Ca₃AsSb (Pmm2), ε_biax = +1% in the (001) plane by DFT (PBE) (remark: doubtful) => conduction-band effective mass 0.77 mₑ
MgSiO₃ (C2/m), ε_biax = -3% in the (100) plane by DFT-LDA (remark: without LO-TO splitting) => maximum zone-center phonon frequency (no LO-TO splitting) 1083 cm^-1; vs lab value: unstrained MgSiO3 (R-3): highest zone-centre phonon = 802 cm⁻¹ (powder, 293 K, Raman spectroscopy)
AgCrSeTe (R3m), +3% biaxial strain in the (0001) plane by optB88-vdW => density of electronic states g(E) within roughly 0.2 eV on either side of the Fermi level 0.499 states/eV per atom, average band velocity magnitude at EF 3.110 10⁵ m/s, spin polarization near the Fermi level 99.76 %, maximum atom-resolved spin moment 3.203 Bohr magnetons, E_strained − E_unstrained 10.11 meV/atom, avg. in-plane stress (+ = tension) 1.972 GPa
TiBiSc2O6 (R32) by PW91 (remark: doubtful) => density of electronic states g(E) within roughly 0.2 eV on either side of the Fermi level 0.257 states/eV per atom, spin polarization near the Fermi level 11.71 %
ZnNi₄O₅ (Immm), ε_biax = -1.5% in the (001) plane by PET-OMat-S (machine-learned potential) => E_strained − E_unstrained 4.197 meV/atom, avg. in-plane stress (+ = tension) -4.799 GPa
matlockite-type BaFCl (P4/nmm), external pressure of 2 GPa by DFT (PBE) => harmonic average of the effective mass of holes over crystal directions 1.438 mₑ
FeMoTi₂ (P2/m), +2% [001] uniaxial strain by MACE-MPA-0 (machine-learned potential) => E_strained − E_unstrained 2.326 meV/atom, uniaxial tensile stress (negative in compression) 2.437 GPa
matlockite-type CaFBr by HSE06 hybrid DFT => calculated band-gap energy 6.6 eV
ordered Ga₀.₅Al₀.₅Sb (R3m) by DFT (PBEsol) => bulk elastic modulus 53 GPa
WReSe4 (P21/m) by rev-vdW-DF2 => average nearest-neighbor distance at the 3-coordinate Se site 2.566 Å
PbInS (R3̄m) by rev-vdW-DF2 => enthalpy of formation -0.2 eV atom⁻¹
ordered GaP₀.₂₅Sb₀.₇₅ (Pmm2) by DFT (PBEsol) => enthalpy of formation -0.2 eV atom⁻¹
rhombohedral NbLiO₃ (R3c), Cc input geometry by DFT (PBEsol) => calculated band-gap energy 3.4 eV; vs lab value: optical gap = 3.85 eV (single crystal, congruent composition, absorption edge at 322 nm)
zinc-blende ZnS (F4̄3m), ε_biax = +1% in the (111) plane by PET-OMAD-S+D3(BJ) (machine-learned potential) (remark: without LO-TO splitting) => maximum zone-center phonon frequency (no LO-TO splitting) 288 cm^-1; vs lab value: unstrained ZnS (F-43m): highest zone-centre phonon = 277 cm⁻¹ (Raman scattering at room temperature)
ordered Al₀.₇₅In₀.₂₅P (P4̄3m) by DFT (PBE) => harmonic average of the effective mass of holes over crystal directions 0.349 mₑ
SnCdCaH₂ (P3m1) by DFT (PBEsol) => bulk elastic modulus 44 GPa
ZrHf₂Se₆ (P3̄m1), ε_biax = +0.8% in the (0001) plane by SevenNet-0+D3(BJ) (machine-learned potential) => volume 24 Å³/atom
ordered SnS₀.₅Se₀.₅ (Pmm2) by optB88-vdW (remark: doubtful: it includes the strain energy of another functional's geometry) => enthalpy of formation -0.5 eV atom⁻¹
Sr2Ni2O5 (Pbam) by PBE+U => net spin moment 0.2 Bohr magnetons per atom
SrRuO3 (I4/mcm) by DFT (PBEsol) => unit-cell parameter a 5.483 Å, c-axis length 7.912 Å, calculated density 6.610 g cm⁻³, nearest-neighbor distance averaged over all atoms 2.085 Å, shortest Sr–neighbor distance in the first coordination shell 2.526 Å, maximum first-shell bond length around strontium 3.038 Å; vs lab value: SrRuO3 (orthorhombic, Pnma): density = 6.484 g/cm³
Ag₃NaI₄ (P4̄3m), ε_biax = +0.75% in the (001) plane by GFN1-xTB (tight binding) => harmonic average of the effective mass of holes over crystal directions 0.735 mₑ, E_strained − E_unstrained 0.313 meV/atom, avg. in-plane stress (+ = tension) 0.180 GPa
hcp Ca, hcp (A3) input geometry by PET-OMat-S (machine-learned potential) => volume 42 Å³/atom; vs lab value: Ca (Fm-3m): volume = 43.93 Å³/atom (298 K, diffraction)
GaVP (P6̄2m) by DFT-LDA (remark: doubtful: it includes the strain energy of another functional's geometry) => enthalpy of formation -0.3 eV atom⁻¹
RuHfSr₂O₆ (P4/mbm), ε_biax = -1% in the (001) plane by PET-MAD-S 1.6 (machine-learned potential) => volume 13 Å³/atom
L21 Ni₂MnGe by SevenNet-0 (machine-learned potential) => lowest q = 0 optical phonon frequency ν_opt (minus sign if imaginary) 110.7 cm^-1
CoCdPt₂O₄ (P2/m) by MACE-MPA-0 (machine-learned potential) => volume 12 Å³/atom
wurtzite CuH by DFT (PBE) => lowest q = 0 optical phonon frequency ν_opt (minus sign if imaginary) 103.0 cm^-1
TiRu (Pm-3m), on the lattice of VRu by LAK => density of electronic states g(E) within roughly 0.2 eV on either side of the Fermi level 0.217 states/eV per atom, average band velocity magnitude at EF 7.400 10⁵ m/s
TiAgAl2 (P4/mmm), at 4.5 GPa by SevenNet-0 (machine-learned potential) => lowest q = 0 optical phonon frequency ν_opt (minus sign if imaginary) 110.7 cm^-1
Pt₃Co₃FeMn (P4mm) by r2SCAN meta-GGA => density of electronic states g(E) within roughly 0.2 eV on either side of the Fermi level 0.782 states/eV per atom, spin polarization near the Fermi level -56.33 %, maximum atom-resolved spin moment 3.592 Bohr magnetons
Sn₂Ni₅Pd (Pmm2) by DFT (PBE) => calculated density 9.698 g cm⁻³, nearest-neighbor distance averaged over all atoms 2.593 Å, unit-cell parameter a 4.334 Å, lattice parameter b 5.508 Å, c-axis length 4.571 Å, average nearest-neighbor distance at the 12-coordinate Ni site 2.675 Å
rhombohedral AlBiO₃, initial space group R3c by DFT (PBEsol) => calculated band-gap energy 2.8 eV